Simulation summary

compound  space group  system  method  remark  result  observed
Ga4As3Bi  C2  Al substitutional on Ga (next to 2 As and 2 Bi), 1 out of 24  r2SCAN+D4  -  theoretical energy of the lowest unoccupied state relative to the highest occupied state 0.000 eV  -
kotulskite (PdTe)  P63/mmc  (10-10) surface, 14.4 Å film  DFT-HSE06  doubtful: it includes the strain energy of another functional's geometry  specific surface energy 0.4 J/m2  -
Al4GaInSb2As4  Cm  -  DFT-PBEsol  -  cell volume per atom 26 A^3/atom  -
Ni2Pd2GeSi  P4mm  neutral Pd-site vacancy (next to 4 Ge, 4 Ni, 4 Pd and 1 Si), 24-site supercell  mBEEF  -  density of states within about 0.4 eV of the Fermi energy 0.250 states/eV per atom  -
A-Gd2O3  -  -  DFT-HSE06  -  theoretical maximum gap around the Fermi energy 5.227 eV; theoretical energy of the lowest unoccupied state relative to the highest occupied state 5.227 eV; maximum site-projected spin moment 6.850 Bohr magnetons  Gd2O3 (bixbyite, Ia-3): band gap 5.3 eV
MAX-phase GaNb2C  -  -  DFT-PBEsol  -  cell parameter a 3.119 Å; lattice parameter c 13.46 Å  a = 3.13, c = 13.56 Å (powder)
Sn2SrTe3  P-3m1  neutral Sn-site vacancy, 24-site supercell  DFT-HSE06  -  theoretical maximum gap around the Fermi energy 1.228 eV; theoretical energy of the lowest unoccupied state relative to the highest occupied state 0.176 eV  -
Pt6CrHf  P4/mmm  neutral Cr on the Pt site (next to 4 Hf and 8 Pt), 32-site supercell  DFT-r2SCAN  -  density of states within about 0.4 eV of the Fermi energy 0.763 states/eV per atom; spin polarization around the Fermi energy 51.51 %; total spin moment ms of the cell 16.88 Bohr magnetons; maximum site-projected spin moment 3.458 Bohr magnetons  -